Crystal	Space group	System	Functional	Result	experiment
GeCl2	Pnma	-	HSE06	calculated E_gap 3.90 eV	-
triclinic Cl₆SrTi	P1	-	HSE06	calculated E_gap 3.40 eV	-
monoclinic As₄Ba₃In₂	C2/c	-	r2SCAN+rVV10	volume 32.0 Å³ per atom	-
BaGe2	Pnma	-	r2SCAN, of the electrons alone, at long wavelengths	n_max − n_min 0.126; optical index n 3.467	-
trigonal KPo₂Yb	P3̄m1	-	r2SCAN+rVV10	density 7.02 g/cm3; cohesive energy Ec 3.22 eV/atom; DOS(EF) 0.963 per eV per atom	-
orthorhombic SbTi₄W	Cmmm	-	r2SCAN	volume 17.1 Å³ per atom	-
trigonal Br₂I₂Sn₃Te	P3̄m1	-	r2SCAN+rVV10	wavenumber of the lowest optical phonon at the Γ point 12 cm^-1; ω_max(Γ) with LO–TO splitting 156 cm^-1; mean wavenumber of the polar vibrational modes 15 cm^-1	-
trigonal Na₂₀P₃Sr₆	P3̄	wavelength: 633, thickness: 10	PBEsol, for the best-conducting or the mean polarisation	lowest plasmon resonance energy (max-conductivity or avg. polarization) 5.03 eV	-
trigonal Sb₂Sn	P3̄m1	-	r2SCAN	width of the energy window where the principal components of Re ε differ in sign 0.00 eV; chroma 0.00; L* 96; color coordinate a* 0.00; colour coordinate b* 0.00; minimum plasma energy over polarizations 9.82 eV	-
rhombohedral B₃Sc₂	R3̄m	-	r2SCAN	current spin polarization P (majority minus minority) 0.0 %; minimum plasma frequency over all directions 3.34 eV; highest Drude plasma frequency along any direction 4.68 eV; ρ × λ 12.3 10⁻¹⁶ Ω m²; best-axis ρλ product 10.0 10⁻¹⁶ Ω m²; ρ × λ (worst-case axis) 22.2 10⁻¹⁶ Ω m²	-
scheelite-type thallium(I) pertechnetate	-	-	r2SCAN	volume 17.9 Å³ per atom	-
IrAl3	Pm-3n	-	linear response in PBEsol	electron-phonon coupling constant λ 0.18	-
trigonal CaCu₂P₂	P3̄m1	-	r2SCAN	density 4.41 g/cm3; cohesive energy Ec 3.91 eV/atom; DOS(EF) 0.659 per eV per atom	-
orthorhombic K₃O₄Ta	Pmn2₁	-	r2SCAN	largest squared coupling factor of the longitudinal thickness mode 16.0 %; highest longitudinal piezoelectric charge constant 43.7 pC/N; maximum longitudinal piezoelectric stress coefficient 0.54 C/m2; highest e31,f of a substrate-clamped film 0.66 C/m2; highest longitudinal piezoelectric g constant 557.3 mV m/N; maximum piezoelectric energy-harvesting FOM (e31,f)²/(ε_0ε_r) 7.9 GPa	-
K3PdC2F	P4/mmm	-	an independent-particle absorption spectrum (r2SCAN+rVV10, shifted to HSE06's gap)	birefringence Δn at 589 nm 2.298; calculated absorption onset relative to the band gap 0.25 eV	-
cubic BeF₂Hg	Fd3̄m	-	HSE06+D3	calculated min. direct gap 2.75 eV; density 7.90 g/cm3	-
alpha-cristobalite aluminum orthophosphate	-	-	r2SCAN	E_f -2.85 eV/atom	AlPO4 (P3221): formation enthalpy = -1734 kJ/mol (298.15 K, HF solution calorimetry of Juza et al.)
trigonal Na₂P₂Th	P3̄m1	temperature: 600, doping: 21	a relaxation time of 10 fs in r2SCAN with spin-orbit coupling	power factor S²σ at optimal electron doping at 600 K for a relaxation time of 10 fs 53.6 μW/(cm K²); p-type PF_max (600 K, τ = 10 fs) 69.2 μW/(cm K²)	-
trigonal I₂La₂Te	P3̄m1	-	r2SCAN+rVV10	density 5.66 g/cm3; energy relative to competing phases -3 meV/atom; cohesive energy Ec 4.51 eV/atom; DOS(EF) 0.54 per eV per atom	-
orthorhombic AsKMoO₆	Fddd	-	r2SCAN	volume 16.0 Å³ per atom	AsKMoO6 (Pnma): volume = 13.70 Å³/atom (293 K, diffraction)
Ta2Si2CN4	P-3m1	-	r2SCAN+rVV10	magnetic moment 0.00 Bohr magnetons per atom	-
Sr3GaGeN2	P21/m	-	r2SCAN+rVV10	density 4.55 g/cm3; energy relative to competing phases 66 meV/atom; cohesive energy Ec 3.99 eV/atom; DOS(EF) 0.23 per eV per atom	-
rhombohedral Br₂Li₄Te	R3̄m	-	a learned potential, on a structure that the potential relaxed and DFT didn't	MLIP-relaxed volume (no DFT relaxation) 23.42 Å³ per atom; energy of formation ΔEf from a machine-learned interatomic potential at the geometry optimized with that potential rather than DFT -1.509 eV/atom; ML-potential decomposition energy (negative if stable, structure relaxed by the potential and not by DFT) 37 meV/atom	-
Mo2C	P63/mmc	-	r2SCAN	volume 13.1 Å³ per atom	-
trigonal BaCd₃Te₄	P3₁21	-	r2SCAN+rVV10	E_f -0.85 eV/atom	-
tetragonal Br₂F₄NaSb	P4₂/m	-	r2SCAN	density 3.66 g/cm3; energy relative to competing phases 24 meV/atom; cohesive energy Ec 3.29 eV/atom	-
tetragonal KSbSr	P4/nmm	-	r2SCAN	volume 37.5 Å³ per atom	-
tetragonal AlLiPd₂	P4/mmm	-	r2SCAN	E_f -0.75 eV/atom	-
orthorhombic Al₅B₄Mo₄Ni₃	Pmmm	-	PBEsol, quasi-harmonic to first order	αL (directional mean, 300 K, PBEsol) 8.6 ppm/K; PBEsol mean coefficient of linear thermal expansion (CLTE) between 300 and 1000 K 9.8 ppm/K; PBEsol Grüneisen parameter γ at room temperature 1.79; PBEsol thermal pressure coefficient at room temperature 5.30 MPa/K	-
tetragonal AgBaFTe	P4/nmm	-	r2SCAN+rVV10 with independent particles and HSE06's gap	electronic contribution to the relative permittivity at the independent-particle level 6.00; variation of the optical absorption onset with polarisation 0.85 eV; theoretical maximum solar cell efficiency for a film 500 nm thick 10.6 %; optical absorption coefficient α at 589 nm 0.00 per μm	-
orthorhombic AcHSi	Cmcm	-	r2SCAN	E_f -0.74 eV/atom	-
eta-CMn₃Mo₃	-	-	r2SCAN, from the Fermi surface	⟨ωp⟩ 1.84 eV	-